When the (11-20) surface of AgIn3 in P-6m2 (6.5 Å film) is calculated with SCAN+rVV10 (remark: doubtful: the cells may differ in a second way, such as a distortion that only some of them made, so their differences needn't come from the stated change), the electron work function is 4.2 eV.

We ran HSE06 on a neutral Sn monovacancy (V_Sn) in SrRh6Sn3As in P-6m2, No. 187 (33-atom cell) and found that its DOS near EF (about ±0.4 eV) is 0.409 states/eV per atom.

We ran HSE06 on W substituting for Pt (11-fold site) in Pt2Ge in P31m (1 in 18) and found that its DOS near EF (about ±0.4 eV) is 0.220 states/eV per atom.

We ran r2SCAN+rVV10 on the (010) facet of CuZn3Ga in Cmcm, No. 63 (11.5 Å film) and found that its calculated band gap Eg is 0.0 eV.

When Fe incorporated on the Al sublattice (Fe_Al) in HfZrInAl in P4mm, No. 99 (1 in 8) is calculated with r2SCAN+rVV10 (remark: doubtful), the net spin magnetization integrated over the cell is 0.152 μB.

When HfLiAu3Hg in Cm, No. 8 is calculated with MACE-MPA-0 (machine-learned potential), the VRH shear modulus G is 22.84 GPa, the E_VRH is 62.44 GPa, the ω_max(Γ) of the simulation cell is 352.4 cm^-1, the Poisson's ratio (Hill) is 0.367, the polycrystalline longitudinal sound velocity is 2.738 km/s and the transverse sound velocity vt of the polycrystalline aggregate is 1.255 km/s.

When As substituting for S (4-fold site) in Bi2OS2 in Cmme (1 in 12) is calculated with LDA, the calculated largest spacing between adjacent energy levels near the Fermi level is 0.366 eV and the calculated energy separation between the highest filled and lowest empty states is 0.000 eV. In the lab, undoped Bi2OS2 (tetragonal layered, CeOBiS2 type, P4/nmm) shows a band gap of 0.99 eV (powder, diffuse reflectance).

When a (100)-cut slab of Ru5Rh (about 12 Å thick ({10-11} on the underlying hexagonal axes)) is calculated with HISS, the DOS near EF (about ±0.2 eV) is 0.756 states/eV per atom.